DFT results

compound, symmetry, system, functional, remark, result, lab value
Ti12In2SnSi, P-6m2, -, DFT (LDA), -, average DOS within approximately ±0.4 eV of the Fermi level 1.140 states/eV per atom, -
PtNi₃Ge₄, "Pmc2₁, orthorhombic", uniaxial [100] strain of +1.5%, WC, doubtful, total energy per atom referenced to zero strain 0.690 meV/atom, -
PtGeAs, "F-43m, cubic", -, DFT (LDA), -, second-order elastic constant C44 22.73 GPa; ν (Hill average) 0.411; aggregate compressional wave velocity VP 4.131 km s⁻¹; shear sound speed (polycrystalline) 1.604 km s⁻¹; Debye temperature from elastic wave velocities 206.6 K, -
CaF2-type NiSi₂, -, -, DFT (LDA), -, V/N 12.8 Å³/atom, volume = 13.17 Å³/atom (diffraction)
MgAl₂CGe, "P3m1, trigonal", P = 1.5 GPa, PET-OMat-S (machine-learned potential), -, V/N 15.4 Å³/atom, -
Sn₂Si₃C₄Ge, "R3m, rhombohedral", +0.5% equibiaxial strain in (0001), MACE-MPA-0 (machine-learned potential), -, "total energy per atom referenced to zero strain 0.505 meV/atom; average in-plane normal stress (+ tensile, − compressive) 1.085 GPa", -
BaSnCO, "P3m1, trigonal", -, DFT-PBEsol, doubtful: the gap is so narrow that the bands may be crossed or inverted, "calculated direct gap Eg,dir 0.558 eV", -
Sn₂Ge₂SeTe₃, "Pm, monoclinic", +1% equibiaxial strain in (001), r2SCAN+rVV10, -, V/N 29.6 Å³/atom, -
LaYO₃, "P3m1, trigonal", -, DFT-PBE, -, min. optical phonon freq. at Γ (imag. as negative) 112.7 cm^-1; direction-averaged optical dielectric constant 4.611; zero-frequency electronic refractive index (directional average) 2.147; birefringence (ne − no) -0.047, -
CoNiSi₂, "Pmm2, orthorhombic", -, DFT-r2SCAN, -, net spin moment 0.12 μ_B/atom, -
Sb₄N₃F₃, "C2/m, monoclinic", -, PBE+rVV10L, doubtful: the gap is so narrow that the bands may be inverted, conduction-band effective mass 0.37 m₀, -
Cu₂Zn, "I4/mmm, tetragonal", with the lattice vectors of Ag₂Zn, DFT-PBE, -, avg. NN distance at the Cu site (12 neighbors) 2.855 Å, -
CuZn, "R-3m, rhombohedral", -, PET-OMAD-S (machine-learned potential), -, V/N 12.3 Å³/atom, CuZn (Pm-3m): volume = 12.77 Å³/atom (diffraction)
PtReSe₄, "P3m1, trigonal", P = 0.5 GPa, rev-vdW-DF2, -, unit-cell edge length a 3.614 Å; c lattice constant 11.30 Å; ρ_calc 9.054 g/cc; average nearest-neighbor distance 2.529 Å; avg. NN distance at the Pt site (6 neighbors) 2.507 Å, -
TiVO₄, "I-4m2, tetragonal", uniaxial [001] strain of +1%, DFT-PBE, -, net spin moment 0.17 μ_B/atom, -
PbTiO₃, "P4mm, tetragonal", +1.2% equibiaxial strain in (001), DFT (LDA), -, "total energy per atom referenced to zero strain 2.638 meV/atom; average in-plane normal stress (+ tensile, − compressive) 3.093 GPa", -
Pb₂ZrTiO₆, "P4mm, tetragonal", -1.2% equibiaxial strain in (001), DFT-r2SCAN, -, calculated band gap Eg 2.10 eV, -
PbCl2, -, sheet, PW91, -, conduction-band effective mass 0.46 m₀, -
InGa₃Te₂Se₂, "P3m1, trigonal", P = 1 GPa, DFT-HSE06, "doubtful: the step to a band edge, which was taken from another method's bands, may not hold here", "calculated direct gap Eg,dir 0.573 eV", -
Zr2TaCo3, Cm, on the lattice of Ti2TaCo3, DFT-PBEsol, -, average DOS within approximately ±0.4 eV of the Fermi level 0.801 states/eV per atom, -
SnGeSi, "Imm2, orthorhombic", "ε = +3% along [100], all other strain components zero", DFT-PBEsol, -, total energy per atom referenced to zero strain 7.222 meV/atom; uniaxial tensile stress (negative in compression) 3.105 GPa, -
MgGa₂C₂, "P-6m2, hexagonal", -, DFT-PBE, -, heat of formation 0.80 eV atom⁻¹, -
Zr₂GeSiTe₈, "Pmmm, orthorhombic", -, r2SCAN+rVV10, doubtful: it includes the strain energy of another functional's geometry, heat of formation -0.29 eV atom⁻¹, -
TeSe₅, "P2, monoclinic", -, MS2, -, calculated band gap Eg 0.40 eV, -
Pd, "Fm-3m, cubic", -, DFT-r2SCAN, -, average DOS within approximately ±0.2 eV of the Fermi level 2.077 states/eV per atom; ⟨vF⟩ 2.879 10⁵ m/s; shear modulus (VRH average) 41.18 GPa; Hill-averaged Young's modulus 115.1 GPa; second-order elastic constant C11 214.8 GPa; second-order elastic constant C12 171.4 GPa, "shear modulus = 44 GPa (fcc), Young's modulus = 121 GPa (fcc, 293 K, dynamic), C11 = 226 GPa (fcc, single crystal, 298 K), C12 = 176.1 GPa (fcc, 0 K)"
Cu3Au-type MnPt₃, -, -, revPBE, -, net spin moment 1.08 μ_B/atom, "saturation moment per atom = 1.03 μB (Cu3Au type, 77 K)"
α-Sn, -, -, DFT-PBEsol, -, unit-cell edge length a 6.539 Å; ρ_calc 5.640 g/cc; average nearest-neighbor distance 2.832 Å; minimum nearest-neighbour distance for Sn 2.832 Å, "a = 6.46 Å (diamond, gray tin), density = 5.75 g/cm³ (gray tin)"
InS, -, sheet, HSE06@PBE, -, calculated band gap Eg 2.68 eV, -
NiZnSe2, R-3m, -, DFT-r2SCAN, -, average DOS within approximately ±0.2 eV of the Fermi level 0.657 states/eV per atom; ⟨vF⟩ 4.803 10⁵ m/s, -
spinel CdIn2O4, Fd-3m, +1.5% uniaxial strain along [110], DFT-PBE, -, total energy per atom referenced to zero strain 1.184 meV/atom; uniaxial tensile stress (negative in compression) 1.843 GPa, -
AlB₂N₃, "R32, rhombohedral", -, DFT-r2SCAN, doubtful: it includes the strain energy of another functional's geometry, heat of formation -0.89 eV atom⁻¹, -
TaAlCo₆, "P-6m2, hexagonal", -, WC, -, average DOS within approximately ±0.2 eV of the Fermi level 1.325 states/eV per atom; spin polarization ratio near the Fermi energy -54.00 %; largest local magnetic moment (spin contribution) 1.047 μB, -